HSE06 run on H2SeZr in #160 finished: volume = 12.2 Å³/atom
r2SCAN run on C13F2Hf3Mo3Zr9 in #1, dopants close together finished: shortest distance between the two F atoms = 3.278 Å
r2SCAN run on AgCNO in #11, point defect Se_{Ag}, 1-in-8 replacement (remark: doubtful: it includes the strain energy of another functional's geometry) finished: substitution energy = 1.81 eV
MACE-MPA-0 (machine-learned potential) run on Pb7S2Se2Te3 (100) in #2, 8.9-Å-thick slab finished: surface energy = 0.25 J/m2
PET-OMAD-S (machine-learned potential) run on Au4Cu in I4/mmm, Pd substituting for Au (next to 8 Au and 4 Cu), 1 in 20 finished: substitution energy = -0.32 eV
HSE06 run on MoSe4W in #160 finished: calculated widest gap near the Fermi level = 1.412 eV, calculated gap between filled and empty levels = 1.412 eV; vs expt.: Mo0.5W0.5Se2 (monolayer, P63/mmc): optical gap 1.57 eV (monolayer, 300 K, photoluminescence)
r2SCAN+SOC run on Si2Ta2W in #127, point defect Ta_{W}×, 30-atom host supercell finished: density of states within about 0.4 eV of the Fermi level = 0.503 states/eV per atom
SevenNet-0+D3(BJ) (machine-learned potential) run on Ge2O8SnTi in #71 finished: formation energy = -2.07 eV/atom
PBEsol run on Sc6Sn2N in Fm-3m, (111) surface, 5.1 Å film finished: surface energy = 1.27 J/m2
HSE06 run on MoSSe3W in #11, ultrathin sheet, thickness 1 layer (remark: doubtful) finished: ionization energy = 5.91 eV
PBEsol run on LiAlS2 in I-42d finished: elastic constant C44 = 33.00 GPa, Poisson's ratio (Hill average) = 0.313, longitudinal speed of sound in a polycrystal = 6.068 km/s, transverse speed of sound in a polycrystal = 3.164 km/s, elastic Debye temperature = 390.1 K
r2SCAN+rVV10 run on B2MnRh5Sc2 in #127, Mn-site vanadium, 1-in-4 replacement (remark: not the ground state) finished: substitution energy = 0.13 eV
N12-SX run on HgSSe2Zn2 in #119 finished: calculated smallest direct gap = 1.414 eV
r2SCAN run on Tm2Ni2Al in Immm (remark: doubtful) finished: volume = 18.2 Å³/atom
WC run on ZnBi2F8 in C2/m (remark: doubtful: it includes the strain energy of another functional's geometry) finished: formation energy = -2.36 eV/atom
HSE06 run on AgAlFeGaRh4 in #119 finished: net magnetic moment = 0.64 μB/atom
r2SCAN run on Y4AlS3 in Cmmm finished: lattice constant a = 8.173 Å, lattice constant b = 11.40 Å, lattice constant c = 3.902 Å
LDA (VWN) run on AlB2-type B2Zr, point defect Ga_{Zr}, 1-in-8 replacement finished: density of states within about 0.4 eV of the Fermi level = 0.111 states/eV per atom
r2SCAN run on CaCoS2O8 in C2/m, neutral O vacancy (site 1 of 3), 36-atom cell finished: net spin moment of the cell = 9 μB, largest spin moment on one atom = 2.659 μB
r2SCAN run on GaPd6Sr2 in #12 finished: elastic Debye temperature = 251.9 K
HSE06 run on Ag2GaInY4 (11-20) in #166, 10.2-Å-thick slab finished: work function = 3.62 eV
r2SCAN run on MnAu8Cu2, (110) film, about 8 Å thick (on the ordered crystal's own axes), with Hg for the outermost Au finished: net magnetic moment = 0.42 μB/atom
OFR2 run on C3Ge5Si4Sn4 in #1, point defect Bi_{Ge} (site 1 of 5), 1-in-10 replacement finished: density of states within about 0.4 eV of the Fermi level = 0.154 states/eV per atom
PBEsol run on AuLa3S6 in #2 finished: shear modulus (Hill average) = 17.95 GPa, Young's modulus (Hill average) = 48.75 GPa, Poisson's ratio (Hill average) = 0.358, longitudinal speed of sound in a polycrystal = 3.879 km/s, transverse speed of sound in a polycrystal = 1.824 km/s
MS0 run on AgHgIS in #51, point defect Te_{I} (6-fold site), 1-in-8 replacement finished: calculated widest gap near the Fermi level = 1.100 eV, calculated gap between filled and empty levels = 0.053 eV
r2SCAN+rVV10+SOC run on GeTe4Ti in #36, ultrathin sheet, thickness 1 layer finished: ionization energy = 4.68 eV
r2SCAN run on AsPd5V in #123, point defect P_{As}, 1-in-4 replacement finished: lattice constant a = 3.939 Å, lattice constant c = 6.920 Å, mean distance from the doped site to its 8 nearest neighbours = 2.441 Å, change in volume per atom = -1.043 %
PBEsol run on BaO2Zn in #152 finished: volume = 16.5 Å³/atom; vs expt.: volume 17.00 Å³/atom (diffraction)
HSE06 run on Ge6SiSn in #38, point defect V_{Ge}× (site 3 of 4), 32-atom cell, μi = μi(pure element) (remark: doubtful: it includes the strain energy of another functional's geometry) finished: formation energy = 3.30 eV
sX-LDA run on RbNaS in P4/nmm, (100) surface, 4.7 Å film finished: calculated band gap = 1.96 eV
HSE06 run on La2RuFeSi4 in Amm2, neutral Ru-on-Fe antisite, 32-atom cell finished: density of states within about 0.4 eV of the Fermi level = 0.357 states/eV per atom
EAM (force field) run on Co3Ni6Pd (010) in #11, 3.5-Å-thick slab finished: surface energy = 1.91 J/m2